DFT results

compound	space group	method	result	experiment
orthorhombic Lu₂H₂TeSe	Pmc2₁, orthorhombic	r2SCAN meta-GGA	crystal density 9.06 g cm⁻³; formation energy with respect to competing phases 20 meV/atom; cohesive energy of the solid 4.36 eV/atom	-
monoclinic BeK₂O₂	P2₁/c, monoclinic	r2SCAN meta-GGA	V/N 15.9 A^3/atom	-
tetragonal Hg₂Mg₃Se₅	I4̄m2, tetragonal	HSEsol	net magnetization 0.00 μ_B/atom	-
tetragonal Bi₂NdO₄Cl	P4/mmm, tetragonal	r2SCAN+rVV10	bulk modulus 79 GPa	-
orthorhombic Cu₃CrCsAs₂	Pnma, orthorhombic	r2SCAN+rVV10	net magnetization 0.00 μ_B/atom	-
monoclinic LuCsSiS₄	C2/m, monoclinic	HSEsol	formation energy from the elements -1.53 eV/atom	-
Ag2TcF6	P42/mnm	r2SCAN meta-GGA	calculated smallest direct band-gap energy Eg,dir 2.55 eV	-
Cr3ReB2	Fmm2	r2SCAN meta-GGA	crystal density 10.07 g cm⁻³; formation energy with respect to competing phases 28 meV/atom; cohesive energy of the solid 5.32 eV/atom; electronic density of states at the Fermi level N(EF) 0.71 per eV per atom	-
SrLa6Zr6F44	R3	PBE0	calculated bandgap 9.43 eV	-
Pb2BrCl3	Pmn21	r2SCAN+rVV10	calculated bandgap 3.93 eV	-
tetragonal CrO	I4/mmm, tetragonal	r2SCAN meta-GGA	formation energy from the elements -1.65 eV/atom	-
monoclinic Bi₂Ba₂O₂Se₃	C2/m, monoclinic	DFT (PBE)	V/N 27.5 A^3/atom	Bi2Ba2O2Se3 (P21/c): volume 26.45 Å³/atom (295 K, diffraction)
trigonal CoPb₂CsO₆	P3̄1m, trigonal	r2SCAN+rVV10	formation energy from the elements -1.26 eV/atom	-
Cr2O4F	C2/c	DFT (PBE)	formation energy from the elements -1.99 eV/atom	-
CeTi2N4	Cmcm	DFT (PBE)	V/N 11.3 A^3/atom	-
cubic Pt₂EuCe	Fm3̄m, cubic	DFT (PBE)	net magnetization 1.92 μ_B/atom	-
cubic SbCl₃	I4̄3m, cubic	r2SCAN meta-GGA	calculated bandgap 3.63 eV	-
orthorhombic MnAgCsO₃	Pbcm, orthorhombic	r2SCAN+U	net magnetization 0.00 μ_B/atom	-
orthorhombic InYBa₂Se₅	Cmc2₁, orthorhombic	r2SCAN meta-GGA	crystal density 5.30 g cm⁻³; formation energy with respect to competing phases -4 meV/atom; cohesive energy of the solid 4.51 eV/atom	-
tetragonal MnCa₃AsF₅	P4/nmm, tetragonal	r2SCAN+U	maximum atomic magnetic moment μ_max 4.09 Bohr magnetons; net magnetization 0.00 T; energy by which FM order is favored over the best competing order -415 meV per magnetic atom	-
rhombohedral CuCN	R3m, rhombohedral	HSE06 hybrid DFT	calculated smallest direct band-gap energy Eg,dir 4.82 eV; crystal density 2.15 g cm⁻³; formation energy with respect to competing phases 321 meV/atom	CuCN (phase not stated): density 2.9 g/cm³ (298 K)
cubic AlFeKH₆	F4̄3m, cubic	DFT (PBE)	net magnetization 0.00 μ_B/atom	-
tetragonal BeIrNi	I4mm, tetragonal	r2SCAN meta-GGA	formation energy from the elements -0.26 eV/atom	-
rhombohedral BeK₄As₂	R3̄m, rhombohedral	HSE06 hybrid DFT	net magnetization 0.00 μ_B/atom	-